## Ti3Y4PbO14 (R-3m)
r2SCAN meta-GGA results
bulk modulus B_0: 187 GPa

## C40 titanium disilicide
DFT (PBEsol) results
bulk modulus B_0: 155 GPa
experimental value: TiSi2 (Fddd): bulk modulus = 148.9 GPa (single crystal, Hill average of Nakamura's measured elastic constants)

## Zn2Sr2As3 (C2/m)
r2SCAN+rVV10 results
bulk modulus B_0: 57 GPa

## Sc3AsTe2 (C2/m)
DFT (PBEsol) results
bulk modulus B_0: 75 GPa

## Zr4ScN (C2/c)
r2SCAN meta-GGA results
bulk modulus B_0: 104 GPa

## Al4CuMn3 (Pmmm)
r2SCAN meta-GGA results
bulk modulus B_0: 100 GPa

## Na12Co4SiO28C4P3 (P1)
r2SCAN+U results
bulk modulus B_0: 69 GPa

## Ru2ZnBa3O9 (P63/mmc)
r2SCAN meta-GGA results
bulk modulus B_0: 121 GPa

## Sn4In2NiSc2 (Cmmm)
r2SCAN+rVV10 results
bulk modulus B_0: 77 GPa

## Au3Mg2 (I4/mmm)
r2SCAN meta-GGA results
bulk modulus B_0: 102 GPa

## Sc3As2S (Immm)
r2SCAN meta-GGA results
bulk modulus B_0: 95 GPa

## Al4Ni15V (R-3m)
r2SCAN meta-GGA results
bulk modulus B_0: 211 GPa

## BaGe3 (P63/mmc)
r2SCAN+rVV10 results
bulk modulus B_0: 37 GPa

## BaNa2Si2O6 (P21)
r2SCAN meta-GGA results
bulk modulus B_0: 62 GPa

## Bi2PdBa3 (Pnma)
r2SCAN+rVV10 results
bulk modulus B_0: 31 GPa

## In3HfMg2 (Cmmm)
r2SCAN meta-GGA results
bulk modulus B_0: 70 GPa